First-principles data

SnHg₃S₄ (space group P4̄3m) was studied in rSCAN, where its harmonic mean of the directional hole effective masses equals 0.953 m_0.

Within PET-OMat-S (machine-learned potential), Sc4ZrAu (space group P4/mmm) is found to have an elastic tensor component C44 of 40.54 GPa, a VRH Poisson's ratio of 0.324, a longitudinal wave velocity of the polycrystalline aggregate of 4.260 km s⁻¹, an isotropic aggregate VS of 2.175 km s⁻¹ and a θD from the mean sound velocity of 255.4 K.

Within rVV10, C₆H₄N₂Se (space group P2₁/c) (at 1.5 GPa) is found to have a lowest q = 0 optical phonon frequency ν_opt (minus sign if imaginary) of 37.70 cm⁻¹.

Cu₂ZnGeS₂Se₂ (space group Fmm2) was studied in DFT-HSE06, where its calculated minimum direct band gap equals 1.170 eV. When Cu2ZnGeS2Se2 (alloy, I-4) is measured, the band gap is 1.69 eV (film, external quantum efficiency edge).

Within EAM (force field), Ni₂AuAl₅ (space group P2) (remark: without LO-TO splitting) is found to have a highest optical phonon frequency at Γ of 311 cm⁻¹.

La₂Fe₂SiGe₃ (space group Cm) was studied in DFT-HSE06, where its average DOS within approximately ±0.4 eV of the Fermi level equals 0.361 states/eV per atom.

Ca₂CdSbBi (space group Cmc2₁) was studied in MACE-MPA-0 (machine-learned potential) (remark: without LO-TO splitting), where its highest optical phonon frequency at Γ equals 212 cm⁻¹.

Hf₂VSe₄Te₂ (space group Cm) was studied in rev-vdW-DF2, where its average DOS within approximately ±0.2 eV of the Fermi level equals 0.434 states/eV per atom, its spin polarization near the Fermi level equals 66.00 % and its maximum local spin moment equals 1.379 Bohr magnetons.